Simulation summary

Task: estimate the PET-OMAD-S (machine-learned potential) result for C₂SiTi₂V (P6₃mc, hexagonal).
Answer: average volume per atom 11.2 Å^3/atom

Task: estimate the r2SCAN+D3(BJ) result for InNaP₂S₃Se₃ (P1, triclinic).
Answer: harmonic average of the effective mass of holes over crystal directions 1.354 m₀

Task: estimate the MACE-MPA-0 (machine-learned potential) result for PbHg4S5 (Imm2).
Answer: average volume per atom 28.7 Å^3/atom

Q: What does BEEF-vdW give for CuGaI₄ (C2, monoclinic)?
A: The average volume per atom is 41.2 Å^3/atom.
In experiments on CuGaI4 (I-4), the volume is 35.91 Å³/atom (diffraction).

Task: estimate the M11-L result for Cu₃S₄Sb (P4̄3m, cubic).
Answer: average DOS within approximately ±0.2 eV of the Fermi level 0.228 states/eV per atom

Task: estimate the DFT (r2SCAN) result for Al₂CaP₂ (R3̄m, rhombohedral).
Answer: ΔHf -0.88 eV per atom

Task: estimate the vdW-DF-cx result for Be₂SeTe (I4̄2d, tetragonal) (+2.25% biaxial strain in the (100) plane).
Answer: strain energy 6.851 meV atom⁻¹ and average in-plane normal stress (+ tensile, − compressive) 2.411 GPa

Task: estimate the r2SCAN+D3(BJ)-ATM result for MgO₆Sr₅ (C2/m, monoclinic).
Answer: calculated bandgap energy 3.92 eV

Q: What does hybrid DFT (HSE06) give for Ag2LaInSi (I4mm)?
A: The average DOS within approximately ±0.2 eV of the Fermi level is 0.320 states/eV per atom.

Task: estimate the DFT-PBEsol result for HfMo₆Ti (Cmmm, orthorhombic).
Answer: min. optical phonon freq. at Γ (imag. as negative) 145.9 cm^-1, electron-phonon interaction constant lambda 0.359 and electron mean free path λ (300 K) 10.02 nm

Q: What does r2SCAN+D3(BJ) give for AlGaHgS₃Se (P1, triclinic) (remark: doubtful: it includes the strain energy of another functional's geometry)?
A: The ΔHf is -0.85 eV per atom.

Task: estimate the DFT-PBEsol result for BaPtSn (P6̄m2, hexagonal).
Answer: min. optical phonon freq. at Γ (imag. as negative) 60.83 cm^-1